{"formula": "Sr24Hf6O35S", "sg": "P1, #1", "xc": "DFT-r2SCAN", "mean atomic volume [Å³/atom]": 16.0}
{"formula": "HgCd3Se4", "sg": "P-43m, #215", "xc": "a search for surface states (r2SCAN+rVV10)", "remark": "may differ on a face or cut of like energy", "computed surface electronic gap from a semilocal exchange-correlation functional [eV]": 0.56}
{"formula": "Ir5Sn7", "sg": "I4mm, #107", "xc": "DFT-r2SCAN", "shear modulus μ [GPa]": 68, "Young's modulus (Y) [GPa]": 179}
{"formula": "CsCl-type ScSb", "xc": "DFT-r2SCAN", "crystal density [g cm⁻³]": 5.84, "energy relative to competing phases [meV atom⁻¹]": 452, "cohesive energy (E_coh) [eV atom⁻¹]": 3.95, "D(EF) [per eV per atom]": 0.78, "expt.": "ScSb (Fm-3m): cohesive energy 774 kJ/mol (heats of formation)"}
{"formula": "(10-17) ZnSn(BO3)2 surface", "sg": "R-3, #148", "xc": "r2SCAN+rVV10", "surface energy γ [J/m2]": 1.17}
{"formula": "(210) NbSi surface", "sg": "Pnma, #62", "case": "slab: large", "xc": "BEEF-vdW, on RPBE's structures", "ΔE_ads of H* (DFT, BEEF-vdW) [eV]": 0.16, "ΔE_ads of N* (DFT, BEEF-vdW) [eV]": -0.54, "hydrogen adsorption energy minus nitrogen adsorption energy with the BEEF-vdW functional [eV]": 0.70}
{"formula": "Bi4Sb3Te", "sg": "P-3m1, #164", "xc": "r2SCAN+rVV10", "crystal density [g cm⁻³]": 8.21, "energy relative to competing phases [meV atom⁻¹]": 7, "cohesive energy (E_coh) [eV atom⁻¹]": 2.70, "D(EF) [per eV per atom]": 0.14}
{"formula": "beta-Si3N4", "case": "Sn(Si) defect", "xc": "the study of a defect in HSE06 (with r2SCAN's lattice and size correction)", "HSE06 defect acceptor level above the VBM [eV]": 4.33, "HSE06-calculated depth ΔE of the deepest defect level from the closer of Ec and Ev [eV]": 1.44}
{"formula": "perovskite SrSnO3", "sg": "Pnma, #62", "xc": "r2SCAN (on a learned potential's structures, which DFT didn't relax again where its forces were small, with any size correction from that potential's own relaxations)", "copper interstitial migration energy along the most favorable pathway [eV]": 0.933}
{"formula": "alpha-SrGeO3", "xc": "r2SCAN+U ΔSCF, scaled to measurement", "estimated position of the lowest-energy 4f–5d absorption of trivalent cerium [eV]": 3.71}
{"formula": "(103) chalcopyrite MgGeAs2 surface", "xc": "DFT-r2SCAN", "surface energy γ [J/m2]": 0.75}
{"formula": "Ca2Pt2Si", "sg": "C2/c, #15", "xc": "r2SCAN+rVV10", "shear modulus μ [GPa]": 43, "Young's modulus (Y) [GPa]": 111}
{"formula": "beta-Li2TiO3", "xc": "DFT-r2SCAN", "mean atomic volume [Å³/atom]": 8.8, "expt.": "volume 8.86 Å³/atom (diffraction)"}
{"formula": "In17TcSe27", "sg": "P1, #1", "xc": "r2SCAN+rVV10", "bulk modulus [GPa]": 31}
{"formula": "BaZn2O3", "sg": "Cmcm", "xc": "DFT-r2SCAN", "mean atomic volume [Å³/atom]": 13.4}
{"formula": "Co3RuGa4", "sg": "Pmmm", "case": "double counting: fixed, kelvin: 600", "xc": "r2SCAN+DMFT at 600 K with a fixed double counting, paramagnetic", "computed paramagnetic-phase band gap from dynamical mean-field theory [eV]": 0.0, "DMFT mass enhancement": 1.46}
{"formula": "Al7BN8", "sg": "Cm, #8", "case": "As(i) defect", "xc": "the study of a defect (r2SCAN, against HSE06's band edges)", "formation energy of the defect with the Fermi level at mid-gap, under growth conditions that favour it [eV]": 5.91, "interstitial E_f at EF = Eg/2 (elemental chemical potential) [eV]": 5.91}
{"formula": "CaPd5As2", "sg": "Immm, #71", "case": "neutral V(Ca) defect", "xc": "DFT-r2SCAN", "net magnetic moment of the vacancy supercell relative to the pristine supercell [μB]": 0.00}
{"formula": "(NH4)2TiCl6", "sg": "Fm-3m, #225", "xc": "r2SCAN+rVV10", "mean atomic volume [Å³/atom]": 13.6}
{"formula": "Ba4ZrNb9O18", "sg": "I4/mmm", "xc": "DFT-r2SCAN", "crystal density [g cm⁻³]": 6.78, "energy relative to competing phases [meV atom⁻¹]": -4, "cohesive energy (E_coh) [eV atom⁻¹]": 6.73, "D(EF) [per eV per atom]": 0.16}
{"formula": "(102) ScZr3C3O surface", "sg": "Amm2, #38", "xc": "PET-MAD, on structures that it relaxed and DFT didn't", "remark": "on the second side of (102), next to C and Zr", "dissociative adsorption barrier of gas-phase H2 (MLIP, on MLIP-relaxed structures) [eV]": 0.19, "energy barrier for H2(ads) dissociation from a machine learning force field (MLFF), with structures optimised by the same model [eV]": 0.37, "H2 dissociation TS energy from a machine-learning potential on structures it optimized [eV]": 0.19, "dissociative adsorption energy of H2 with fragments on neighboring sites, relaxed and evaluated with a machine-learned potential [eV]": -0.50}
{"formula": "Sm3Hg5In", "sg": "P63/mcm", "case": "(10-10) surface", "xc": "DFT-r2SCAN", "remark": "on (10−10), next to Sm, at a higher saddle than the lowest, with the bond at 0.81 Å", "r2SCAN transition-state energy for H2 dissociation [eV]": 0.09}
{"formula": "La4Al6O15", "sg": "C2/c, #15", "xc": "PBEsol, at the ground state's structure", "estimated energy of the trivalent cerium 5d state below the bottom of the conduction band [eV]": 0.05}
{"formula": "ScPt8", "sg": "I4/mmm", "case": "neutral Pt vacancy", "xc": "DFT-r2SCAN", "net magnetic moment of the vacancy supercell relative to the pristine supercell [μB]": 0.00}